Computed values

CrB in No. 63; optB88-vdW; atomic volume: 8 Å3/atom; vs experimental value: volume = 8.55 Å³/atom (diffraction)
rock-salt LaN in Fm-3m; r2SCAN+rVV10; atomic volume: 18 Å3/atom; vs experimental value: volume = 18.62 Å³/atom (diffraction)
hcp Dy in No. 194; r2SCAN+D3; atomic volume: 32 Å3/atom; vs experimental value: volume = 31.53 Å³/atom (49 K, diffraction)
LaB4 in No. 127; BEEF-vdW; atomic volume: 11 Å3/atom; vs experimental value: volume = 11.21 Å³/atom (diffraction)
CoP in No. 62; LDA; atomic volume: 11 Å3/atom; vs experimental value: volume = 11.66 Å³/atom (diffraction)
α-CuSCN; revPBE; atomic volume: 18 Å3/atom; vs experimental value: volume = 16.53 Å³/atom (diffraction)
NbFeSb half-Heusler; BEEF-vdW; atomic volume: 18 Å3/atom
TmPO4 in I41/amd; PBE0; atomic volume: 12 Å3/atom; vs experimental value: volume = 11.62 Å³/atom (diffraction)
high-temperature GeS2; BEEF-vdW; atomic volume: 29 Å3/atom; vs experimental value: volume = 25.78 Å³/atom (diffraction)
wolframite-type MgMoO4; r2SCAN; atomic volume: 11 Å3/atom; vs experimental value: MgMoO4 (C2/m): volume = 13.23 Å³/atom (293 K, diffraction)
LuN in Fm-3m; vdW-DF-cx; atomic volume: 13 Å3/atom; vs experimental value: volume = 13.53 Å³/atom (diffraction)
FeB-type YPt; r2SCANh; atomic volume: 22 Å3/atom
Ag7PbP3S12 in No. 14; vdW-DF3-opt2; atomic volume: 21 Å3/atom; vs experimental value: volume = 21.37 Å³/atom (293 K, diffraction)
layered Cs3Sb2I9; HSE06; atomic volume: 49 Å3/atom; vs experimental value: volume = 46.04 Å³/atom (diffraction)
ilmenite NaBiO3 in R-3; r2SCAN0; atomic volume: 14 Å3/atom; vs experimental value: volume = 14.31 Å³/atom (diffraction)
Cr23C6 in No. 225; PET-OMATPES (a learned potential that was trained on r2SCAN), at its own relaxed structure and not DFT's; atomic volume: 10 Å3/atom; vs experimental value: volume = 10.41 Å³/atom (diffraction)
HoIr in No. 221; rev-vdW-DF2; atomic volume: 19 Å3/atom; vs experimental value: volume = 19.36 Å³/atom (diffraction)
FePS3 in C2/m; AM05 (remark: it relaxed far from the starting structure); atomic volume: 30 Å3/atom; vs experimental value: volume = 19.57 Å³/atom (diffraction)
NaBO2 in R-3c; HSEsol; atomic volume: 11 Å3/atom; vs experimental value: volume = 11.08 Å³/atom (diffraction)
zinc-blende ZnS in F-43m; RPBE; atomic volume: 21 Å3/atom; vs experimental value: volume = 19.09 Å³/atom (diffraction)
tetragonal CsPb2Br5 in I4/mcm; PBE; atomic volume: 37 Å3/atom
Hg7InS6Cl5 in No. 2; optB88-vdW; atomic volume: 26 Å3/atom; vs experimental value: volume = 25.02 Å³/atom (293 K, diffraction)
chalcopyrite CdSnAs2; PBE; atomic volume: 29 Å3/atom
GdPd3 in No. 221; optB88-vdW; atomic volume: 18 Å3/atom; vs experimental value: volume = 16.98 Å³/atom (diffraction)
H4B2O4 in P21/c; r2SCAN+D3; atomic volume: 9 Å3/atom; vs experimental value: volume = 8.98 Å³/atom (273 K, diffraction)
Magnéli phase V5O9; r2SCAN+rVV10; atomic volume: 10 Å3/atom; vs experimental value: volume = 10.09 Å³/atom (diffraction)
Ba2YCu3O7 in No. 47; BLYP; atomic volume: 14 Å3/atom; vs experimental value: volume = 13.30 Å³/atom (diffraction)
half-Heusler HfCoSb in F-43m; AM05; atomic volume: 18 Å3/atom
cubic ThO2; PET-MAD (a learned potential that was trained on r2SCAN), at its own relaxed structure and not DFT's; atomic volume: 15 Å3/atom; vs experimental value: volume = 14.63 Å³/atom (diffraction)
cervantite (SbO2); PBE0; atomic volume: 13 Å3/atom; vs experimental value: volume = 12.81 Å³/atom (diffraction)
antifluorite Na2Te; PBE+D3; atomic volume: 31 Å3/atom; vs experimental value: volume = 32.42 Å³/atom (diffraction)
CaO; PET-OMATPES (a learned potential that was trained on r2SCAN), at its own relaxed structure and not DFT's; atomic volume: 14 Å3/atom; vs experimental value: volume = 13.94 Å³/atom (298 K, diffraction)